First-principles data

We ran GGA-PBEsol on Al4N2AsSb (space group P-4m2, tetragonal) and found that its E_f is -0.5 eV per atom.

When AgLaSe2 (space group R-3m) is calculated with r²SCAN, the E_f is -1.5 eV per atom.

When ThSeF2 (space group Pmmn, orthorhombic) is calculated with SevenNet-l3i5 (machine-learned potential), the E_f is -3.2 eV per atom.

When Al3Se2S (space group P3m1) is calculated with r2SCAN+D3(BJ), the E_f is -0.9 eV per atom.

When Hf5Ga3 (space group P4/mmm, tetragonal) is calculated with r²SCAN, the E_f is -0.4 eV per atom. As measured, Hf5Ga3 (P63/mcm) has a formation enthalpy of -363.2 kJ/mol (298 K, direct synthesis calorimetry).

We ran PET-MAD-S 1.6 (machine-learned potential) on CdGa4P4Se (space group R3m, rhombohedral) and found that its E_f is -0.5 eV per atom.

When Ca2RuAuO6 (space group R3, rhombohedral) is calculated with r²SCAN (remark: doubtful: it includes the strain energy of another functional's geometry), the E_f is -1.7 eV per atom.

We ran SevenNet-0+D3(BJ) (machine-learned potential) on C4H6N2S2Si (space group Pmmn) and found that its E_f is -0.2 eV per atom.

When ordered GaSe0.625S0.375 (space group P3m1, trigonal) is calculated with MACE-MPA-0+D3(BJ) (machine-learned potential), the E_f is -0.6 eV per atom.

We ran r²SCAN on ordered In0.75Al0.25P (space group R-3m, rhombohedral) and found that its E_f is -0.1 eV per atom.

We ran r²SCAN on Be3Zn3Se4Te2 (space group P3m1, trigonal) and found that its E_f is -0.7 eV per atom.

We ran SevenNet-l3i5+D3(BJ) (machine-learned potential) on LuSeO3F (space group P-1) (remark: doubtful) and found that its E_f is -2.5 eV per atom.

We ran PET-MAD-S 1.6 (machine-learned potential) on Tl2AgSb (space group Amm2) and found that its E_f is 0.0 eV per atom.

When Y3Si5N9O (space group Pbcm) is calculated with HSE, the E_f is -1.7 eV per atom.

When Sr5Se2S2Te (space group Immm) is calculated with r²SCAN, the E_f is -2.3 eV per atom.

We ran AM05 on InAl2N2Sb (space group P3m1, trigonal) (remark: doubtful: it includes the strain energy of another functional's geometry) and found that its E_f is -0.2 eV per atom.

We ran LDA on Nb3WPt4Si4 (space group Pm, monoclinic) (remark: doubtful: it includes the strain energy of another functional's geometry) and found that its E_f is -0.7 eV per atom.

We ran LDA on Na2ScH5 (space group P4/mmm) and found that its E_f is -0.3 eV per atom.

We ran BEEF-vdW on LaAg4Al2 (space group I4/mmm, tetragonal) and found that its E_f is -0.2 eV per atom.

We ran HSE on YNi2C2 (space group Fddd) and found that its E_f is 0.1 eV per atom.

When CuAgSiSSe2 (space group P2_1, monoclinic) is calculated with SG4 (remark: doubtful: it includes the strain energy of another functional's geometry), the E_f is -0.3 eV per atom.

We ran LDA on BaPbSn2O6 (space group Amm2, orthorhombic) (remark: doubtful: it includes the strain energy of another functional's geometry) and found that its E_f is -2.1 eV per atom.

We ran SOGGA11 on MgYNi2 (space group P6_3/mmc, hexagonal) and found that its E_f is -0.3 eV per atom.

We ran RPA@r2SCAN on RbRhSe2 (space group R-3m, rhombohedral) (remark: doubtful: it includes the strain energy of another functional's geometry) and found that its E_f is -0.8 eV per atom.

When NbW2S8 (space group P-3m1) is calculated with r2SCAN+D3(BJ), the E_f is -0.5 eV per atom.

When TaTiNi2 (space group P4/mmm) is calculated with r²SCAN, the E_f is -0.2 eV per atom.

When CdLi2SiTe4 (space group I-42m, tetragonal) is calculated with r²SCAN, the E_f is -0.6 eV per atom.

When Ta4TiPt3 (space group Cmmm, orthorhombic) is calculated with GGA-PBEsol, the E_f is -0.5 eV per atom.

When Fe3Co3Pt2Ni2 (space group P4mm) is calculated with GGA-PBEsol, the E_f is 0.0 eV per atom.

We ran MACE-MPA-0 (machine-learned potential) on cubic RbMnCl3 and found that its E_f is -1.6 eV per atom. Experiment gives RbMnCl3 (hexagonal, hexagonal BaTiO3 type, P63/mmc) a formation enthalpy of -224.7 kcal/mol (298 K, solution calorimetry).

When CaLa2IrO6 (space group R-3, rhombohedral) is calculated with LDA (remark: doubtful: it includes the strain energy of another functional's geometry), the E_f is -2.9 eV per atom.

We ran r²SCAN on Ir8Li3CuGe4 (space group I4/mmm, tetragonal) and found that its E_f is -0.2 eV per atom.